Computed values

Formula & Space group & System & Functional & Result & experiment \\
\hline
zinc-blende ZnTe & - & external pressure of 1.5 GPa & DFT-PBEsol & C$_{44}$ 33.38 GPa; VRH Poisson's ratio 0.313; polycrystalline longitudinal elastic wave velocity v$_l$ 3.919 km/s; transverse elastic wave velocity in the polycrystal 2.044 km/s; Debye temperature from elastic wave velocities 226.4 K & ZnTe (B3, F-43m) at ambient pressure: C44 31.3 GPa (single crystal, 295 K); ZnTe (F-43m) at ambient pressure: Poisson's ratio 0.31, longitudinal speed of sound 3.8 km/s (298 K), Debye temperature 223 K \\
hexagonal AlB$_2$ & No. 191 & - & PET-OMAD-S (machine-learned potential) & C$_{44}$ 26.81 GPa; VRH Poisson's ratio 0.262 & - \\
trigonal Ag$_2$Ga$_3$ & No. 164 & - & PET-OMat-S (machine-learned potential) & C$_{44}$ 6.33 GPa; VRH Poisson's ratio 0.439; polycrystalline longitudinal elastic wave velocity v$_l$ 3.242 km/s; transverse elastic wave velocity in the polycrystal 1.070 km/s; Debye temperature from elastic wave velocities 134.9 K & - \\
MoZr3N4 & P-6m2 & - & PET-OMAD-S (machine-learned potential) & C$_{44}$ 121.9 GPa; VRH Poisson's ratio 0.289; polycrystalline longitudinal elastic wave velocity v$_l$ 7.302 km/s; transverse elastic wave velocity in the polycrystal 3.976 km/s; Debye temperature from elastic wave velocities 590.5 K & - \\
rhombohedral CdHgSeTe & No. 160 & - & DFT-PBEsol & C$_{44}$ 12.16 GPa; VRH Poisson's ratio 0.361; polycrystalline longitudinal elastic wave velocity v$_l$ 3.072 km/s; transverse elastic wave velocity in the polycrystal 1.433 km/s; Debye temperature from elastic wave velocities 152.2 K & - \\
InAlSb2 & P3m1 & - & PET-OMAD-S (machine-learned potential) & C$_{44}$ 19.77 GPa; VRH Poisson's ratio 0.292; estimated Vickers hardness (empirical correlation) 3.363 GPa; polycrystalline longitudinal elastic wave velocity v$_l$ 3.877 km/s; transverse elastic wave velocity in the polycrystal 2.101 km/s; Debye temperature from elastic wave velocities 220.6 K & - \\
C14 SrMg$_2$ & No. 194 & - & PET-OMAD-S (machine-learned potential) & C$_{44}$ 11.61 GPa; VRH Poisson's ratio 0.280; polycrystalline longitudinal elastic wave velocity v$_l$ 4.081 km/s; transverse elastic wave velocity in the polycrystal 2.257 km/s; Debye temperature from elastic wave velocities 239.9 K & - \\
tetragonal Cd$_2$ZnSe$_3$ & No. 119 & - & PET-OMAD-S (machine-learned potential) & C$_{44}$ 26.04 GPa; VRH Poisson's ratio 0.346; polycrystalline longitudinal elastic wave velocity v$_l$ 3.773 km/s; transverse elastic wave velocity in the polycrystal 1.830 km/s; Debye temperature from elastic wave velocities 206.4 K & - \\
hexagonal LiCu$_2$ & No. 191 & - & PET-OMat-S (machine-learned potential) & C$_{44}$ 2.77 GPa; VRH Poisson's ratio 0.399 & - \\
KO3Br & R3m & - & PET-OMAD-S (machine-learned potential) & C$_{44}$ 16.28 GPa; VRH Poisson's ratio 0.183; polycrystalline longitudinal elastic wave velocity v$_l$ 3.360 km/s; transverse elastic wave velocity in the polycrystal 2.092 km/s; Debye temperature from elastic wave velocities 267.8 K & - \\
rhombohedral Ba$_2$CuO$_2$Br & No. 166 & - & PET-OMAD-S (machine-learned potential) & C$_{44}$ 10.72 GPa; VRH Poisson's ratio 0.364; polycrystalline longitudinal elastic wave velocity v$_l$ 3.525 km/s; transverse elastic wave velocity in the polycrystal 1.632 km/s; Debye temperature from elastic wave velocities 185.9 K & - \\
zircon-type ScPO4 & I41/amd & - & DFT-PBEsol & C$_{44}$ 99.00 GPa; maximum zone-centre vibrational frequency of the computational cell 1055 cm^-1; VRH Poisson's ratio 0.282; polycrystalline longitudinal elastic wave velocity v$_l$ 8.698 km/s; transverse elastic wave velocity in the polycrystal 4.789 km/s; Debye temperature from elastic wave velocities 726.7 K & - \\
ScInN2 & P3m1 & - & PET-OMat-S (machine-learned potential) & C$_{44}$ 57.24 GPa; VRH Poisson's ratio 0.335; polycrystalline longitudinal elastic wave velocity v$_l$ 5.965 km/s; transverse elastic wave velocity in the polycrystal 2.971 km/s; Debye temperature from elastic wave velocities 400.4 K & - \\
beta-BaZn$_2$P$_2$ & - & - & PET-OMAD-S (machine-learned potential) & C$_{44}$ 28.95 GPa; VRH Poisson's ratio 0.257; polycrystalline longitudinal elastic wave velocity v$_l$ 4.411 km/s; transverse elastic wave velocity in the polycrystal 2.521 km/s; Debye temperature from elastic wave velocities 304.7 K & - \\
cubic TiRe & No. 221 & - & DFT (LDA) & C$_{44}$ 80.81 GPa; VRH Poisson's ratio 0.342; polycrystalline longitudinal elastic wave velocity v$_l$ 5.320 km/s; transverse elastic wave velocity in the polycrystal 2.607 km/s; Debye temperature from elastic wave velocities 359.1 K & - \\
hexagonal TaWRuC & No. 187 & - & PET-MAD-S 1.6 (machine-learned potential) & C$_{44}$ 85.08 GPa; VRH Poisson's ratio 0.313; polycrystalline longitudinal elastic wave velocity v$_l$ 5.413 km/s; transverse elastic wave velocity in the polycrystal 2.827 km/s; Debye temperature from elastic wave velocities 398.1 K & - \\
O3-NaRhO$_2$ & - & - & DFT-PBEsol & C$_{44}$ 57.39 GPa; VRH Poisson's ratio 0.270; polycrystalline longitudinal elastic wave velocity v$_l$ 6.038 km/s; transverse elastic wave velocity in the polycrystal 3.388 km/s; Debye temperature from elastic wave velocities 509.1 K & - \\
TiWMoAl & F-43m & - & DFT-PBEsol & C$_{44}$ 99.82 GPa; VRH Poisson's ratio 0.398 & - \\
rock-salt MgS & - & - & DFT-PBEsol & C$_{44}$ 54.44 GPa; VRH Poisson's ratio 0.217; polycrystalline longitudinal elastic wave velocity v$_l$ 7.523 km/s; transverse elastic wave velocity in the polycrystal 4.524 km/s; Debye temperature from elastic wave velocities 575.4 K & - \\
Ti2NbCN2 & I4mm & - & SevenNet-l3i5 (machine-learned potential) & C$_{44}$ 128.4 GPa; VRH Poisson's ratio 0.262; polycrystalline longitudinal elastic wave velocity v$_l$ 8.680 km/s; transverse elastic wave velocity in the polycrystal 4.926 km/s; Debye temperature from elastic wave velocities 750.0 K & - \\
Zr2VCN2 & P3m1 & - & PET-MAD-S 1.6 (machine-learned potential) & C$_{44}$ 171.2 GPa; VRH Poisson's ratio 0.235; polycrystalline longitudinal elastic wave velocity v$_l$ 7.981 km/s; transverse elastic wave velocity in the polycrystal 4.698 km/s; Debye temperature from elastic wave velocities 691.8 K & - \\
B2 MgAg & Pm-3m & - & DFT-PBEsol & C$_{44}$ 56.04 GPa; VRH Poisson's ratio 0.310; polycrystalline longitudinal elastic wave velocity v$_l$ 4.315 km/s; transverse elastic wave velocity in the polycrystal 2.265 km/s; Debye temperature from elastic wave velocities 289.5 K & C44 47.55 GPa (beta', single crystal, 300 K) \\
body-centered tetragonal In & - & - & RPBE & C$_{44}$ 6.13 GPa; Drude plasma energy ħω_p averaged over directions 9.840 eV; Drude plasma frequency for light polarized in the basal plane 9.892 eV; ħω_p,c 9.735 eV; ρ × λ (directional average) 7.634 10⁻¹⁶ Ω m²; basal-plane resistivity scaling figure of merit (ρ$_{0λ}$) 7.522 10⁻¹⁶ Ω m² & C44 6.51 GPa (tetragonal, single crystal, 300 K, adiabatic), plasma energy 10.9 eV (unrestricted Drude plus two-Lorentz fit) \\
tetragonal VZrTi$_2$N$_4$ & No. 123 & - & PET-OMat-S (machine-learned potential) & C$_{44}$ 113.1 GPa; VRH Poisson's ratio 0.264; polycrystalline longitudinal elastic wave velocity v$_l$ 8.537 km/s; transverse elastic wave velocity in the polycrystal 4.835 km/s; Debye temperature from elastic wave velocities 737.5 K & - \\